Compound	Space group	experiment	Functional	Remark	E<sub>form</sub> [eV atom⁻¹]
CsYZnSe3	Cmcm	-	RPBE	-	-1.40
Zn2PN3	Cmc21	-	LAK	-	-0.54
strontium indate	Pnma	-	hybrid DFT (HSE06)	-	-2.02
FeB-type lanthanum monosilicide	-	formation enthalpy -130 kJ/mol (298 K)	PET-OMATPES (a learned potential that was trained on r²SCAN), at its own relaxed structure and not DFT's	-	-0.81
alpha-strontium metasilicate	C2/c	formation enthalpy -1633.9 kJ/mol (298 K)	r²SCAN0	-	-3.32
magnetite (Fe3O4)	Fd-3m	formation enthalpy -1117.1 kJ/mol (magnetite, 298 K)	r²SCAN+D3	D3 may have made this false	-1.66
Fe2P-type palladium silicide	-	formation enthalpy -240.2 kJ/mol	optB86b-vdW	-	-0.68
C15 Ir<sub>2</sub>La	-	-	HSE06, corrected for spin-orbit coupling	-	-0.78
rock-salt tantalum carbide	-	formation enthalpy -34 kcal/mol (298 K)	HSE06, corrected for spin-orbit coupling	-	-0.71
V2GeC	P63/mmc	-	MS2	-	-0.53
B2 RhAl	Pm-3m	formation enthalpy -212.7 kJ/mol (powder, direct synthesis calorimetry)	PET-OMATPES (a learned potential that was trained on r²SCAN), at its own relaxed structure and not DFT's	-	-1.17
Fe2BP3O12	P63/m	-	DFT (PBE)	-	-1.96